First-principles data

We ran PET-MAD-S 1.6 (machine-learned potential) on KSrHgBi (F-43m, cubic) and found that its lowest optical phonon frequency at Γ (imaginary shown as negative) is 35.51 cm^-1. We ran PBEsol0+SOC on Hg4SSeTe2 (I-42m, tetragonal) ([110] axis strained uniaxially by +2.4%) and found that its E_strain is 2.793 meV atom⁻¹ and its stress along the uniaxial loading direction (positive for tension) is 1.204 GPa. We ran DFT (PBEsol) on Al2PBi (I-42d) and found that its cell volume per atom is 25.4 Å3/atom. In experiments on LiNb3O8 (P21/c), the volume is 11.40 Å³/atom (diffraction). When lithium triniobate (C2/c, monoclinic) is calculated with r2SCAN meta-GGA, the cell volume per atom is 11.5 Å3/atom. When Ba2Zn2O2SeTe (P3m1, trigonal) is calculated with r2SCAN meta-GGA, the a-axis length is 4.249 Å, the cell parameter along the c axis is 12.51 Å, the crystal density is 5.466 g cm⁻³ and the mean nearest-neighbor separation is 2.243 Å. We ran r2SCAN meta-GGA on Be3ZnSeTe3 (Pm, monoclinic) (-2% isotropic strain within the (100) plane) (remark: without LO-TO splitting) and found that its highest-frequency Γ mode without LO–TO splitting is 536 cm^-1. We ran DFT-LDA on BaIrGe (P4/nmm) (+3% biaxial strain in the (001) plane, other dimensions held) and found that its density of states N(E) averaged over approximately E_F ± 0.2 eV is 0.771 states/eV per atom. When InAlPSb (Pmm2) is calculated with r2SCAN meta-GGA, the lowest optical phonon frequency at Γ (imaginary shown as negative) is 69.63 cm^-1, the average lattice thermal conductivity at 300 K is 22.91 W/m-K and the isotropic average of the lattice thermal conductivity tensor at 300 K in the absence of isotopic disorder is 23.14 W/m-K. When Ca2RhAgN (P4/mmm, tetragonal) is calculated with HSE06 hybrid DFT, the formation energy from the elements is -0.52 eV/atom. We ran HSE06 hybrid DFT on AuGaTe2 (P1) (remark: doubtful: it relaxed to a cell whose proportions differ from the given one's by over 8%) and found that its cell volume per atom is 32.2 Å3/atom. When MgB2SeS3 (Cm, monoclinic) (+0.75% isotropic strain within the (100) plane) is calculated with DFT (PBEsol), the lowest optical phonon frequency at Γ (imaginary shown as negative) is 59.99 cm^-1. We ran HSE06 hybrid DFT on ScTiMo4 (F-43m, cubic) (remark: without LO-TO splitting) and found that its highest-frequency Γ mode without LO–TO splitting is 334 cm^-1. We ran HSE06 hybrid DFT on Cd6HgSe3Te4 (R3m) and found that its a-axis length is 4.517 Å, its cell parameter along the c axis is 77.40 Å, its crystal density is 5.909 g cm⁻³ and its mean nearest-neighbor separation is 2.735 Å. We ran DFT (PBEsol) on CdHg2Mn2O5 (R3m, rhombohedral) and found that its cell volume per atom is 15.0 Å3/atom. When stannite Cu2HgSnS4 (+1.5% isotropic strain within the (001) plane) is calculated with BEEF-vdW, the E_strain is 1.727 meV atom⁻¹ and the average in-plane stress (tensile positive) is 0.861 GPa. We ran DFT (PBEsol) on LuLi2GaS4 (I-4, tetragonal) and found that its hole effective mass m_h* harmonically averaged over directions is 2.591 m_e, its arithmetic mean of the Voigt and Reuss shear moduli is 12.60 GPa, its VRH Young's modulus is 34.21 GPa, its elastic stiffness coefficient c11 is 49.13 GPa and its elastic stiffness coefficient c12 is 31.76 GPa. We ran DFT (PBEsol) on Ba2CaCl6 (P-62m) and found that its lowest optical phonon frequency at Γ (imaginary shown as negative) is 65.81 cm^-1, its mean clamped-ion dielectric constant is 3.528, its zero-frequency electronic refractive index (directional average) is 1.878 and its double refraction (n_e − n_o) is -0.034. When SrPdAl3 (I4mm) is calculated with vdW-DF3-opt1, the lowest optical phonon frequency at Γ (imaginary shown as negative) is 100.9 cm^-1. We ran TPSS on Cs2PdBr3Cl (Amm2, orthorhombic) and found that its computed minimum direct band gap is 1.654 eV. We ran mTASK on SiGe (Cm) (at 3 GPa) and found that its computed minimum direct band gap is 1.803 eV. We ran r2SCAN meta-GGA on In2Ga2P3As (R3m) and found that its cell volume per atom is 23.6 Å3/atom. When CsScSe2 (R3m) is calculated with PET-OMat-S (machine-learned potential) (remark: without LO-TO splitting), the highest-frequency Γ mode without LO–TO splitting is 258 cm^-1. We ran HSE06 hybrid DFT on PdNi2Sn4 (R-3m, rhombohedral) (at a pressure of 4 GPa) and found that its cell volume per atom is 18.3 Å3/atom. We ran HSE06 hybrid DFT on Sr3PbTe4 (Pmmm, orthorhombic) and found that its computed E_gap is 2.21 eV. When MgHgS2 (R3m) is calculated with N12, the cell volume per atom is 23.7 Å3/atom. We ran LDA (VWN) on Lu2In2GaN5 (R-3m, rhombohedral) and found that its computed E_gap is 1.13 eV. When SrNi3 (R-3m, rhombohedral) is calculated with RPA@r2SCAN (remark: doubtful: it includes the strain energy of another functional's geometry), the formation energy from the elements is 0.04 eV/atom. We ran MACE-MPA-0 (machine-learned potential) on FeCd2Ag (P4/mmm, tetragonal) and found that its elastic stiffness coefficient c44 is 37.33 GPa, its ν (Hill average) is 0.348, its longitudinal acoustic velocity (polycrystalline average) is 3.625 km/s, its transverse wave speed c_T in a polycrystalline solid is 1.751 km/s and its elastic Debye temperature θ_D is 224.1 K. When Hf4AgGaN2 (P-6m2, hexagonal) is calculated with r2SCAN meta-GGA, the bulk resistivity at room temperature is 35.9 μΩ-cm. We ran DFT (PBEsol) on PtNiAl2 (Fm-3m) and found that its density of states N(E) averaged over approximately E_F ± 0.2 eV is 0.386 states/eV per atom, its mean magnitude of the group velocity on the Fermi surface is 7.975 10⁵ m/s, its arithmetic mean of the Voigt and Reuss shear moduli is 48.99 GPa, its VRH Young's modulus is 135.2 GPa, its elastic stiffness coefficient c11 is 208.1 GPa and its elastic stiffness coefficient c12 is 178.5 GPa. We ran DFT (PBEsol) on MoNiCu (P-6m2, hexagonal) and found that its elastic stiffness coefficient c13 is 123.5 GPa, its elastic stiffness coefficient c33 is 499.9 GPa, its elastic stiffness coefficient c44 is 77.65 GPa, its ν (Hill average) is 0.299, its longitudinal acoustic velocity (polycrystalline average) is 6.255 km/s and its transverse wave speed c_T in a polycrystalline solid is 3.346 km/s. When BeZn4S4Se (R3m, rhombohedral) is calculated with r2SCAN meta-GGA, the static dielectric constant ε_0 is 8.6.